With PBEsol, we obtain for rhombohedral Mg2ZrTiO6 in R3, no. 146 (remark: doubtful) a reciprocal of the direction-averaged inverse hole effective mass of 2.062 m_0.

Calculations on the (100) surface of Al5P2As3 in C2 (4.4 Å film) with LDA (remark: doubtful: it includes the strain energy of another functional's geometry) yield a specific surface energy of 1.64 J/m2.

Calculations on the (010) facet of orthorhombic MgPb2Sn2Se5 in Imm2, no. 44 (12.0 Å slab) with PBEsol yield a specific surface energy of 0.20 J/m2.

With PET-OMat-S+D3(BJ) (machine-learned potential), we obtain for rhombohedral dibismuth tritelluride (Bi2Te3) in R3m, no. 160 a V/N of 34.1 Å^3/atom. Measurements on Bi2Te3 (R-3m) find a volume of 33.87 Å³/atom (diffraction).

Calculations on the (110) facet of tetragonal Ir4Pt5 in I4/mmm, no. 139 (11.7 Å slab) with v2-sregTM yield a DOS within ~0.2 eV of E_F of 1.614 states/eV per atom.

Calculations on a (001)-oriented slab of moly disilicide (MoSi2) (~8 Å thick) with PBEsol yield a lattice parameter a of 3.190 Å, an average nearest-neighbor distance of 2.522 Å and a thickness t measured between outermost atomic centres of 6.268 Å.

Calculations on chalcopyrite silver indium disulfide in I-42d, no. 122 with r2SCAN yield a lattice parameter a of 5.898 Å and a c of 11.32 Å. In experiments on it, a = 5.828, c = 11.19 Å (chalcopyrite, 298 K, low-temperature form).

Calculations on orthorhombic Cs2CaSe2 in Ibam, no. 72 with PET-OMAD-S (machine-learned potential) yield a formation enthalpy of -1.43 eV per atom.

Calculations on the point defect N_{B}^0 in monoclinic Ga3BN2As2 in Cm, no. 8 (32-atom supercell) with PBEsol yield a DOS within ~0.4 eV of E_F of 0.127 states/eV per atom.

With r2SCAN, we obtain for N substituting for C (next to 2 Ti and 4 Zr) in ZrTi2C3 in I4/mmm (1 in 15) a DOS within ~0.4 eV of E_F of 0.156 states/eV per atom.

Calculations on the point defect Cl_{Se} in orthorhombic Ba2SeTe in Pmmn, no. 59 (1/8 substitution) with PBEsol (remark: doubtful) yield a substitutional energy of -0.18 eV.

With r2SCAN, we obtain for the point defect Si_{Sn} in cubic AuCu4Sn in F-43m, no. 216 (1/4 substitution) a mean distance between the dopant and its 16 nearest neighbours of 2.945 Å and a volume change per atom of -0.388 %.

With PBEsol+DMFT, we obtain for the point defect Ti_{Zr} in rhombohedral Zr2V3Mn in R-3m, no. 166 (1/8 substitution) a largest long-lived d-shell local moment in the paramagnetic state of 0.289 μ_B and a largest instantaneous d-electron local moment of 1.998 μ_B.

With PBEsol, we obtain for Lu substituting for Y in cubic Laves phase YCo2 in Fd-3m (1 in 8) a substitutional energy of -0.25 eV.

With r2SCAN, we obtain for the point defect V_{Br}^0 in tetragonal Li2HgBr4 in P-42m, no. 111 (28 atoms per supercell, pure elements as reference) a defect formation energy of 2.58 eV.

With PBEsol, we obtain for a neutral La vacancy in La2RuN3 in Immm (30-atom cell, from the pure elements) a defect formation energy of 6.82 eV.

Calculations on PdAu4SnAs2 in Immm with rev-vdW-DF2 yield a calculated E_gap of 0.00 eV.

With PBEsol+D3, we obtain for a 2D slab of monoclinic InSbS2Se in P2_1/m, no. 11 (number of layers: 1) a calculated minimum direct band gap of 1.553 eV.

With HISS, we obtain for a (010)-oriented slab of TiRh2 (t ≈ 8 Å, outermost Rh atoms replaced with Ir) a calculated E_gap of 0.00 eV.

Calculations on orthorhombic Pd3Cu3Au2 in Cmmm, no. 65 with r2SCAN yield a V/N of 14.4 Å^3/atom.

Calculations on the point defect Te_{As} (site 7 of 8) in monoclinic In2GaBAs4 in Pm, no. 6 (1/16 substitution) with HSE06 (remark: doubtful) yield a substitutional energy of 0.74 eV.

With r2SCAN, we obtain for orthorhombic Y2CoNi3As4 in C222, no. 21 a DOS within ~0.4 eV of E_F of 0.331 states/eV per atom, a spin polarization near the Fermi level of 4.84 % and a largest on-site spin moment of 1.394 μ_B.

With HSE06, we obtain for the point defect Au_{Mo} in rhombohedral MoAl5 in R-3c, no. 167 (1/8 substitution) a substitutional energy of 2.41 eV.

Calculations on hexagonal Ta4CN3 in P-6m2, no. 187 with r2SCAN yield a lattice parameter a of 2.962 Å and a c of 11.50 Å.

Calculations on the point defect Ba_{i}^0 in trigonal BaOsCoO6 in P312, no. 149 (27-atom supercell) with r2SCAN yield a net magnetic moment of the simulation cell (spin only) of 3 μ_B and a largest on-site spin moment of 0.862 μ_B.

Calculations on the point defect Y_{Zr} in orthorhombic ZrInSb2 in Amm2, no. 38 (1/6 substitution) with MS-PBEl (remark: doubtful: it includes the strain energy of another functional's geometry) yield a substitutional energy of -0.66 eV.

With HSE06, we obtain for Zn3In in Cmcm a calculated E_gap of 0.00 eV.

Calculations on the point defect Sn_{As} in monoclinic Cu3AsS2Se2 in C2, no. 5 (1/4 substitution) with r2SCAN yield a lattice parameter a of 12.09 Å, a lattice constant b of 5.420 Å, a c of 5.436 Å, a mean distance between the dopant and its 4 nearest neighbours of 2.486 Å and a volume change per atom of 1.286 %.

Calculations on the (10-10) facet of rhombohedral potassium tribromide (KBr3) in R-3m, no. 166 (10.7 Å slab) with HSE06 yield a specific surface energy of 0.11 J/m2.

Calculations on monoclinic Cu4Cd2Si2Te3Se5 in Cm, no. 8 with r2SCAN yield a formation enthalpy of -0.27 eV per atom.

With r2SCAN, we obtain for trigonal Zr8NO2 in P-3m1, no. 164 a formation enthalpy of -1.40 eV per atom.

Calculations on TaCoNiSi3 in R3m with PBEsol yield a DOS within ~0.4 eV of E_F of 0.262 states/eV per atom.